Calculated properties

Q: What does DFT-LDA give for aluminum (Al)?
A: The cell volume per atom is 15.8 Å³/atom.
Measurements on it find a volume of 16.60 Å³/atom (diffraction).

Task: estimate the GGA-PBE result for the Ta-W compound TaW (space group Cmmm).
Answer: cell volume per atom 17.0 Å³/atom

Task: estimate the GGA-PBE result for YSc4Al3N8 (space group Pm).
Answer: cell volume per atom 10.9 Å³/atom

Q: What does r²SCAN give for CdHgBeZnS4 (space group Cm)?
A: The cell volume per atom is 21.0 Å³/atom.

Task: estimate the AM05 result for magnesium zinc oxide (MgZn$_{2}$O$_{3}$) (space group Cm).
Answer: cell volume per atom 12.0 Å³/atom

Q: What does PET-MAD-S 1.6 (machine-learned potential) give for Pt$_{2}$GeSi (space group P2$_{1}$/m)?
A: The cell volume per atom is 15.8 Å³/atom.

Task: estimate the SevenNet-l3i5 (machine-learned potential) result for Cd$_{5}$S$_{2}$SeTe$_{2}$ (space group R3m).
Answer: cell volume per atom 30.7 Å³/atom

Q: What does SevenNet-0 (machine-learned potential) give for theta-alumina?
A: The cell volume per atom is 9.6 Å³/atom.
In experiments on it, the volume is 9.37 Å³/atom (diffraction).

Q: What does GGA-PBEsol give for Cs$_{2}$PbSnBr$_{4}$Cl$_{2}$ (space group I4/mmm)?
A: The cell volume per atom is 37.6 Å³/atom.

Task: estimate the PBE+D3(BJ) result for In2SeS (space group R3m).
Answer: cell volume per atom 27.8 Å³/atom

Task: estimate the PBE+D3(BJ) result for GeCrTe3 (space group R-3).
Answer: cell volume per atom 26.5 Å³/atom
As measured, it has a volume of 27.36 Å³/atom (270 K, diffraction).

Q: What does optB88-vdW give for HfNCl (space group Pmmn)?
A: The cell volume per atom is 19.2 Å³/atom.

Task: estimate the GGA-PBEsol result for TiGeSi (space group F222).
Answer: cell volume per atom 14.7 Å³/atom

Task: estimate the PBE+D3(BJ) result for CdI2-type hafnium diselenide.
Answer: cell volume per atom 24.2 Å³/atom

Task: estimate the vdW-DF-C09 result for the Ni-Cu compound Ni$_{2}$Cu$_{3}$ (space group Immm).
Answer: cell volume per atom 10.9 Å³/atom

Q: What does AM05 give for hexagonal germanium dioxide?
A: The cell volume per atom is 13.7 Å³/atom.
As measured, it has a volume of 13.53 Å³/atom (diffraction).